Simulation summary

## Mn2C [I4/mcm, No. 140], on the lattice of Mn2B
LDA results
density of states within about 0.2 eV of the Fermi level: 1.356 states/eV per atom
spin polarisation near the Fermi level: 6.98 %
largest spin moment on one atom: 0.114 μB

## PdAl2 [Fm-3m, No. 225]
LDA results
density of states within about 0.2 eV of the Fermi level: 0.381 states/eV per atom
mean Fermi velocity: 10.59 10⁵ m/s

## MoVSe2Te2 [P3m1, No. 156]
HSE06 results
density of states within about 0.2 eV of the Fermi level: 0.056 states/eV per atom
spin polarisation near the Fermi level: 99.05 %
largest spin moment on one atom: 1.310 μB

## V5Mo2 [I4/mmm]
HSE06 results
density of states within about 0.2 eV of the Fermi level: 0.928 states/eV per atom

## BaCaCu [P4/nmm]
HSE06 results
density of states within about 0.2 eV of the Fermi level: 0.771 states/eV per atom

## MgMnSn [P4/nmm, No. 129]
TM results
density of states within about 0.2 eV of the Fermi level: 0.606 states/eV per atom
spin polarisation near the Fermi level: -33.56 %
largest spin moment on one atom: 3.546 μB

## MoCo2 [Immm, No. 71]
AM05+SOC results
density of states within about 0.2 eV of the Fermi level: 1.374 states/eV per atom
largest spin moment on one atom: 0.650 μB
largest orbital moment on one atom, in size: 0.050 μB

## CaAlF6 [Fm-3m, No. 225], -0.75% uniaxial strain along [111]
vdW-DF3-opt1 results
density of states within about 0.2 eV of the Fermi level: 1.356 states/eV per atom
energy relative to the unstrained cell: 0.049 meV/atom
uniaxial stress, positive in tension: -0.131 GPa

## Sc2Cu3In2 [R-3m, No. 166]
PBEsol results
density of states within about 0.2 eV of the Fermi level: 0.627 states/eV per atom
shear modulus (Hill average): 24.81 GPa
Young's modulus (Hill average): 67.82 GPa
elastic constant C11: 128.5 GPa
elastic constant C12: 67.58 GPa
elastic constant C13: 65.33 GPa

## Na2Rh [Fm-3m, No. 225], at 3 GPa
HSE06 results
remark: doubtful: a missing or small moment may come from starting with too little spin, or none
density of states within about 0.2 eV of the Fermi level: 0.317 states/eV per atom
largest spin moment on one atom: 0.009 μB

## Nb3Cu2 [I4/mmm]
vdW-DF2 results
density of states within about 0.2 eV of the Fermi level: 0.625 states/eV per atom

## NiSn4 [I4/mmm, No. 139], -2.4% biaxial strain in the (001) plane
r²SCAN results
density of states within about 0.2 eV of the Fermi level: 0.423 states/eV per atom
mean in-plane stress, positive in tension: -4.460 GPa

## Mg2NiCu3 [R-3m, No. 166], on the lattice of Mg2IrCu3
LAK results
density of states within about 0.2 eV of the Fermi level: 0.317 states/eV per atom

## Nb, +0.75% uniaxial strain along [001]
vdW-DF2 results
density of states within about 0.2 eV of the Fermi level: 1.722 states/eV per atom
mean Fermi velocity: 5.017 10⁵ m/s
Drude plasma energy (mean over directions): 8.587 eV
Drude plasma energy (in the basal plane): 8.615 eV
Drude plasma energy (along c): 8.530 eV
resistivity times mean free path, ρλ (mean over directions): 4.117 10⁻¹⁶ Ω m²
expt.: unstrained Nb (Im-3m): plasma energy 7.21 eV (from infrared Drude fit, optical), plasma energy 7.91 eV (from infrared Drude fit, optical), product of resistivity and mean free path 3.72 10⁻¹⁶ Ω m² (the material constant of Mayadas et al.)

## Mo4V2C3 [P31m, No. 157]
r²SCAN results
density of states within about 0.2 eV of the Fermi level: 0.476 states/eV per atom

## La2Ni3Ge [R-3m, No. 166]
r²SCAN results
density of states within about 0.2 eV of the Fermi level: 0.804 states/eV per atom

## Ni5Cd [P4/mmm, No. 123]
PBEsol results
density of states within about 0.2 eV of the Fermi level: 1.439 states/eV per atom
spin polarisation near the Fermi level: -65.43 %
shear modulus (Hill average): 65.05 GPa
Young's modulus (Hill average): 174.7 GPa
elastic constant C11: 259.9 GPa
elastic constant C12: 125.6 GPa

## FeGa [P6/mmm, No. 191]
r2SCAN+SOC results
density of states within about 0.2 eV of the Fermi level: 0.450 states/eV per atom
largest spin moment on one atom: 2.213 μB
largest orbital moment on one atom, in size: 0.055 μB

## Sc4S [R-3m, No. 166]
LDA (VWN) results
density of states within about 0.2 eV of the Fermi level: 1.417 states/eV per atom

## V5Ga [Cmmm, No. 65], on the lattice of V5Si
r²SCAN results
density of states within about 0.2 eV of the Fermi level: 1.015 states/eV per atom

## Mn2FeSn3 [Cmmm, No. 65]
LDA results
density of states within about 0.2 eV of the Fermi level: 0.548 states/eV per atom
spin polarisation near the Fermi level: -33.78 %
largest spin moment on one atom: 1.978 μB

## Mn3Ni2 [Immm]
AM05 results
density of states within about 0.2 eV of the Fermi level: 1.589 states/eV per atom
largest spin moment on one atom: 0.002 μB

## In5As2Sb3 [R3m]
rMS-RPBEl results
density of states within about 0.2 eV of the Fermi level: 0.040 states/eV per atom

## B2 RhZr
PBEsol results
density of states within about 0.2 eV of the Fermi level: 0.928 states/eV per atom
mean Fermi velocity: 5.622 10⁵ m/s

## Zr2CO [R-3m, No. 166], -0.5% uniaxial strain along [0001]
AM05 results
density of states within about 0.2 eV of the Fermi level: 0.292 states/eV per atom
mean Fermi velocity: 6.922 10⁵ m/s
energy relative to the unstrained cell: 0.290 meV/atom
uniaxial stress, positive in tension: -1.239 GPa

## Hf2TiSe4Te2 [P3m1, No. 156], +6.75% shear strain between [11-20] and [0001]
LDA results
density of states within about 0.2 eV of the Fermi level: 0.269 states/eV per atom

## LiGaGe [F-43m, No. 216], on the lattice of LiAlGe
optB88-vdW results
density of states within about 0.2 eV of the Fermi level: 0.036 states/eV per atom

## Ru2RhAl [P2/m]
r²SCAN results
density of states within about 0.2 eV of the Fermi level: 1.038 states/eV per atom
mean Fermi velocity: 3.447 10⁵ m/s
Drude plasma energy (mean over directions): 6.144 eV
resistivity times mean free path, ρλ (mean over directions): 6.519 10⁻¹⁶ Ω m²

## ZrCdNAs [R-3m]
HSE06 results
density of states within about 0.2 eV of the Fermi level: 0.080 states/eV per atom

## MoPtAl2 [P4/mmm, No. 123]
PBEsol results
density of states within about 0.2 eV of the Fermi level: 0.660 states/eV per atom
mean Fermi velocity: 3.665 10⁵ m/s
Poisson's ratio (Hill average): 0.345
longitudinal speed of sound in a polycrystal: 5.351 km/s
transverse speed of sound in a polycrystal: 2.601 km/s
elastic Debye temperature: 357.3 K

## KNa2Hg3SbP [R3m, No. 160]
HSE06 results
density of states within about 0.2 eV of the Fermi level: 0.358 states/eV per atom

## MgAgPdZn [F-43m]
rSCAN results
density of states within about 0.2 eV of the Fermi level: 0.310 states/eV per atom
mean Fermi velocity: 11.54 10⁵ m/s